{"compound": "BaSO4", "space_group": "I41/amd", "method": "r2SCAN", "formation energy [eV atom⁻¹]": -2.41, "observed": "BaSO4 (barite, Pnma): formation enthalpy -1465 kJ/mol (298 K)"}
{"compound": "CrCoB2", "space_group": "Amm2", "method": "PBEsol", "formation energy [eV atom⁻¹]": -0.44}
{"compound": "NaTl2Pb", "space_group": "Fm-3m", "method": "r2SCAN", "formation energy [eV atom⁻¹]": -0.11}
{"compound": "Li2GeSi", "space_group": "I-4", "method": "r2SCAN", "formation energy [eV atom⁻¹]": -0.24}
{"compound": "K4Au3I", "space_group": "R-3m", "method": "r2SCAN", "formation energy [eV atom⁻¹]": -0.63}
{"compound": "YNi4As2", "space_group": "P4_2/mnm", "method": "PBE", "formation energy [eV atom⁻¹]": -0.63}
{"compound": "Zr3Be2C3", "space_group": "R3m", "method": "r2SCAN", "formation energy [eV atom⁻¹]": -0.74}
{"compound": "NbS2I2", "space_group": "C2/m", "method": "HSE06+D3", "formation energy [eV atom⁻¹]": -0.75}
{"compound": "Ra2BaBr6", "space_group": "P-62m", "method": "r2SCAN+rVV10", "formation energy [eV atom⁻¹]": -2.53}
{"compound": "MgMnTiVO6", "space_group": "P1", "method": "r2SCAN", "formation energy [eV atom⁻¹]": -2.81}
{"compound": "V2BeB6", "space_group": "P6/mmm", "method": "r2SCAN", "formation energy [eV atom⁻¹]": -0.45}
{"compound": "RbHgCl3", "space_group": "C2/m", "method": "r2SCAN+rVV10", "formation energy [eV atom⁻¹]": -1.44}
{"compound": "CeThN2", "space_group": "P4/nmm", "method": "r2SCAN", "formation energy [eV atom⁻¹]": -1.73}
{"compound": "BeSb2", "space_group": "C222_1", "method": "r2SCAN", "formation energy [eV atom⁻¹]": 0.04}
{"compound": "UO2Cl", "space_group": "P2_1/m", "method": "r2SCAN+rVV10", "formation energy [eV atom⁻¹]": -3.06, "observed": "UO2Cl (phase not stated): formation enthalpy -1171.1 kJ/mol (298.15 K)"}
{"compound": "Li2FeN", "space_group": "P6/mmm", "method": "r2SCAN", "formation energy [eV atom⁻¹]": -0.37}
{"compound": "K2AuInSb2", "space_group": "Pmm2", "method": "HSEsol", "formation energy [eV atom⁻¹]": -0.41}
{"compound": "TeO3", "space_group": "R-3c", "method": "r2SCAN+D4", "formation energy [eV atom⁻¹]": -0.99, "observed": "formation enthalpy -348 kJ/mol (298 K)"}
{"compound": "PbHgO", "space_group": "P4/nmm", "method": "r2SCAN+rVV10", "formation energy [eV atom⁻¹]": -0.82}
{"compound": "CoPt", "space_group": "I4_1/amd", "method": "PBE", "formation energy [eV atom⁻¹]": -0.06, "observed": "CoPt (P4/mmm): formation enthalpy -25 kJ/mol (thermochemical compilation)"}
{"compound": "VIr3", "space_group": "P63/mmc", "method": "PBE", "formation energy [eV atom⁻¹]": -0.49}
{"compound": "SrZnB2O5", "space_group": "C2", "method": "PBE", "formation energy [eV atom⁻¹]": -2.40}
{"compound": "LiMoO2", "space_group": "P-1", "method": "HSE06", "formation energy [eV atom⁻¹]": -1.97}
{"compound": "Lu3H2Te3F", "space_group": "P-62m", "method": "r2SCAN+rVV10", "formation energy [eV atom⁻¹]": -1.72}